Calculated properties

Experimentally, Al2O3 (R-3c) has a formation enthalpy of -1675.7 kJ/mol (rhombohedral, 298 K). Calculations on sapphire (Al2O3) with GGA-PBEsol (remark: doubtful: it includes the strain energy of another functional's geometry) yield a formation enthalpy of -3.1 eV per atom. Calculations on trigonal GaScCu2O4 [No. 164] with SevenNet-0 (machine-learned potential) yield a formation enthalpy of -1.9 eV per atom. Calculations on orthorhombic NbTiGe2Si2 [No. 22] with GGA-PBEsol yield a formation enthalpy of -0.6 eV per atom. Calculations on orthorhombic MoWTa [No. 38] with r²SCAN yield a formation enthalpy of -0.1 eV per atom. As measured, PtAl2 (Fm-3m) has a formation enthalpy of -252 kJ/mol (quoted from the de Boer and Pretorius compilations). Calculations on fluorite-type PtAl2 [Fm-3m] with r²SCAN (remark: doubtful: it includes the strain energy of another functional's geometry) yield a formation enthalpy of -0.9 eV per atom. When ScN (Fm-3m) is measured, the formation enthalpy is -284.5 kJ/mol (single crystal, 298 K). With GGA-PBE, we obtain for rock-salt ScN a formation enthalpy of -2.0 eV per atom. Calculations on tetragonal InAg2N2I [No. 119] with GGA-PBEsol yield a formation enthalpy of 0.5 eV per atom. Calculations on monoclinic Bi2InTlF8 [No. 8] with GGA-PBEsol (remark: doubtful: it includes the strain energy of another functional's geometry) yield a formation enthalpy of -2.1 eV per atom. Calculations on monoclinic Li4H3O3Cl [No. 11] with GGA-PBE yield a formation enthalpy of -1.6 eV per atom. In the lab, Al2CuMg (Cmcm) shows a formation enthalpy of -63.3 kJ/mol. Calculations on S phase (Al2CuMg) with PET-OMat-S (machine-learned potential) yield a formation enthalpy of -0.2 eV per atom. With GGA-PBEsol, we obtain for tetragonal MoCrW2O12 [No. 75] a formation enthalpy of -2.0 eV per atom. Calculations on a sheet of monoclinic ordered Bi2Se1.5Te1.5 [No. 10] (1 layer thick) with LDA yield a formation enthalpy of -0.2 eV per atom. Calculations on monoclinic Al5Cu3Ag2 [No. 12] with PW91 (remark: doubtful: it includes the strain energy of another functional's geometry) yield a formation enthalpy of -0.1 eV per atom. Experiment gives Al2SiO5 (Pnnm) a formation enthalpy of -3.3535 eV/atom (andalusite, 298 K, optimised to fit calorimetry and reversal experiments, calorimetry plus phase equilibria). With LAK, we obtain for andalusite (Al2SiO5) (remark: doubtful: it includes the strain energy of another functional's geometry) a formation enthalpy of -3.2 eV per atom. Calculations on monoclinic Sn2NbSe6 [No. 12] with PBE+D3(BJ) yield a formation enthalpy of -0.5 eV per atom. Calculations on GaAlPSb [R3m] with GGA-PBEsol yield a formation enthalpy of -0.2 eV per atom. With LDA, we obtain for a sheet of orthorhombic WO2Br2 [No. 51] (1 layer thick) (remark: doubtful: it includes the strain energy of another functional's geometry) a formation enthalpy of -1.7 eV per atom. Calculations on GeBiInTe4 [R3m] with r²SCAN (remark: doubtful: it includes the strain energy of another functional's geometry) yield a formation enthalpy of -0.2 eV per atom. With GGA-PBEsol, we obtain for tetragonal ordered Ba0.5Sr0.5Hf0.25Zr0.75O3 [No. 99] a formation enthalpy of -3.4 eV per atom. With GGA-PBE, we obtain for trigonal InAg [No. 156] a formation enthalpy of 0.1 eV per atom. Calculations on orthorhombic NiCoGeSi [No. 26] with SevenNet-0 (machine-learned potential) yield a formation enthalpy of -0.4 eV per atom. Calculations on Mg2SnSiN4 [P21] with SevenNet-0 (machine-learned potential) yield a formation enthalpy of -0.8 eV per atom. Calculations on NbWMoSi6 [Fmm2] with PET-OMAD-S (machine-learned potential) yield a formation enthalpy of -0.5 eV per atom. With GGA-PBE, we obtain for CoCuAl2 [P4/mmm] a formation enthalpy of -0.4 eV per atom.